{"formula": "GeSc₂Se₂Te₂", "sg": "R3m", "case": "neutral Sc monovacancy (V_Sc) (next to 3 Se and 3 Te), 28-atom cell, from the pure elements", "xc": "LDA", "remark": "doubtful: it includes the strain energy of another functional's geometry", "ΔEf [eV]": 3.69}
{"formula": "MgZnSe2", "sg": "P3m1", "case": "neutral Zn vacancy, under -0.8% of biaxial strain in the (0001) plane, 36-atom cell, from the pure elements", "xc": "PBEsol", "ΔEf [eV]": 3.62}
{"formula": "IrNi2Au", "sg": "Pmmm", "xc": "PET-OMat-S (machine-learned potential)", "remark": "without LO-TO splitting", "highest phonon wavenumber at q = 0 (without LO–TO splitting) [cm⁻¹]": 228}
{"formula": "ordered PbSe₀.₅Te₀.₅ (110)", "sg": "P4mm", "case": "9.5 Å film", "xc": "r²SCAN", "specific surface energy [J m⁻²]": 0.23}
{"formula": "Si₆C₃SnGe₂", "sg": "Cm", "xc": "PBE+D3", "remark": "doubtful: it includes the strain energy of another functional's geometry", "E_f [eV per atom]": 0.37}
{"formula": "rock-salt ScN", "sg": "Fm-3m", "case": "(001) surface, 8.9 Å film", "xc": "PBEsol", "specific surface energy [J m⁻²]": 1.35}
{"formula": "hcp Cu", "sg": "P63/mmc", "case": "(11-20) surface, 5.1 Å film", "xc": "PBE", "average nearest-neighbor distance [Å]": 2.480, "distance between the top and bottom atomic planes of the slab [Å]": 3.644, "minimum distance between any two atoms [Å]": 2.480}
{"formula": "ordered GeS₀.₅Se₀.₅ (010)", "sg": "Cm", "case": "3.8 Å film", "xc": "GLLB-SC", "computed direct gap Eg,dir [eV]": 2.449, "experimental value": "bulk GeS0.5Se0.5 (alloy, Pnma): smallest direct gap = 1.38 eV (polarised absorption and photoreflectance)"}
{"formula": "TaC", "sg": "Immm", "xc": "PET-MAD-S 1.6 (machine-learned potential)", "volume per atom [Å³/atom]": 11.1, "experimental value": "TaC (Fm-3m): volume = 11.04 Å³/atom (diffraction)"}
{"formula": "barium tetrafluorostannate (BaSnF₄)", "case": "neutral Sn monovacancy (V_Sn) in a sheet, 24-atom cell", "xc": "GLLB-SC", "computed HOMO-LUMO gap [eV]": 3.023}
{"formula": "SbVC₂", "sg": "R3m", "xc": "PBE", "unit-cell parameter a [Å]": 3.299, "c [Å]": 23.76}
{"formula": "monoclinic Ga2S3", "sg": "Cc", "xc": "HSE06@PBE", "computed energy band gap [eV]": 2.60, "experimental value": "band gap = 3.05 eV (monoclinic, single crystal, 300 K, thermoreflectance)"}
{"formula": "TiNb₂TaC₄", "sg": "P2/m", "case": "neutral Nb antisite on the Ti site (Nb_Ti), 32-atom cell", "xc": "r2SCAN+rVV10", "density of electronic states g(E) within roughly 0.4 eV on either side of the Fermi level [states/eV per atom]": 0.324}
{"formula": "magnesium silicon nitride (MgSiN₂)", "sg": "P3m1", "case": "(11-20) surface plane, 4.6 Å film", "xc": "PBEsol", "conduction band minimum below the vacuum level [eV]": 3.63}
{"formula": "AlN", "sg": "Fm-3m", "xc": "MACE-MPA-0 (machine-learned potential)", "longitudinal sound velocity vl (polycrystalline) [km s⁻¹]": 11.52, "transverse sound velocity vt of the polycrystalline aggregate [km s⁻¹]": 7.357, "Debye characteristic temperature from elastic data [K]": 1190, "experimental value": "AlN (P63mc): longitudinal speed of sound = 10.7 km/s (ceramic, density 3.23 g/cm3), transverse speed of sound = 6280 m/s (ceramic), Debye temperature = 967 K (from elastic constants, from the measured elastic constants of Gerlich)"}
{"formula": "antimony trisulfide (Sb₂S₃)", "sg": "R-3m", "case": "freestanding sheet, 1 layer", "xc": "optB88-vdW", "ionization potential (IP) [eV]": 6.36}
{"formula": "Zn2SSe", "sg": "P-4m2", "case": "In substituting for Zn (next to 4 S), 1 in 16", "xc": "r²SCAN", "substitution energy [eV]": 1.86}
{"formula": "Nb₂CSn MAX phase", "case": "neutral Nb monovacancy (V_Nb), 32-atom cell, from the pure elements", "xc": "SCAN", "remark": "doubtful: it includes the strain energy of another functional's geometry", "ΔEf [eV]": 2.61}
{"formula": "Al2Cu", "sg": "P-3m1", "xc": "PBE", "volume per atom [Å³/atom]": 14.7, "experimental value": "Al2Cu (I4/mcm): volume = 14.96 Å³/atom (diffraction)"}
{"formula": "WVO₄", "sg": "Cmmm", "xc": "LDA", "softest optical mode frequency at q = 0 (negative if unstable) [cm⁻¹]": 140.2}
{"formula": "ReAg2Cl6", "sg": "R-3", "case": "neutral O interstitial, 36-atom cell", "xc": "rVV10", "remark": "not the ground state", "total spin moment ms of the cell [μB]": 9.976, "largest on-site spin moment [μB]": 1.688}
{"formula": "ordered MoSe₁.₇₅S₀.₂₅", "sg": "R3m", "case": "freestanding sheet, 1 layer", "xc": "r2SCAN+D3(BJ)", "E_f [eV per atom]": -0.70}
{"formula": "Zr₂Ta₃ (0001)", "sg": "R-3m", "case": "9.8 Å film", "xc": "PBE", "remark": "doubtful: it includes the strain energy of another functional's geometry", "specific surface energy [J m⁻²]": 1.84}
{"formula": "CoNiSi₄ (101)", "sg": "P4/mmm", "case": "6.2 Å film", "xc": "PBE", "work function [eV]": 4.99}